Calculated properties

Ca16Ge15SiO48 (space group P-1), (001) surface
functional: r2SCAN
surface formation energy: 1.36 J/m^2

VAu₇ (space group Fm-3m)
functional: r²SCAN+rVV10
shear modulus: 27 GPa
modulus of elasticity: 77 GPa

TbCu2In (space group Fm-3m)
functional: r2SCAN
mean atomic volume: 17.9 Å3/atom
measured: volume 18.10 Å³/atom (diffraction)

ordered Mg₀.₅Zn₀.₅SiP₂ (space group I-4)
functional: r2SCAN
formation energy: -0.45 eV/atom

YTi7Si8O28 (space group C2)
functional: HSE06
mass per unit volume: 3.70 g/cc
energy relative to competing phases: 22 meV/atom

beta-MgAgSb (space group P4/nmm), (111) surface
functional: r2SCAN
work function φ: 4.40 eV

Mg24HgZn4Ni3O32 (space group I4/mmm)
functional: r²SCAN+U
mean atomic volume: 9.5 Å3/atom

Rh₇In₃ (space group P2₁/m)
functional: r2SCAN
bulk modulus: 196 GPa

Hf₂(CN₂)N₂(01-11) surface (space group P-3m1)
functional: r2SCAN
surface formation energy: 1.04 J/m^2

Ag₁₆Hg₈CoSi₇O₃₂ (space group P1)
functional: r2SCAN
magnetization M: 0.00 μB per atom

PtSc₇B₂₄O₄₈ (space group P1)
functional: r2SCAN
bulk modulus: 45 GPa

CaMgPd (space group Pnma)
functional: r2SCAN
shear modulus: 24 GPa
modulus of elasticity: 62 GPa

La₂GaN₃(10-1) surface (space group C2/c)
functional: r2SCAN
ionization potential: 3.37 eV

Sr₃Zr₂O₇ (space group I4/mmm)
functional: r2SCAN
electronic part of the relative permittivity at the r²SCAN level: 3.99

BaSr₂(PO₄)₂ (space group R-3m)
functional: DD-r²SCANH with spin-orbit coupling
computed band-gap energy: 9.32 eV

Ca8Ta11NbO38 (space group P2)
functional: r²SCANh
computed band-gap energy (incl. SOC): 4.08 eV
mass per unit volume: 6.33 g/cc
energy relative to competing phases: 119 meV/atom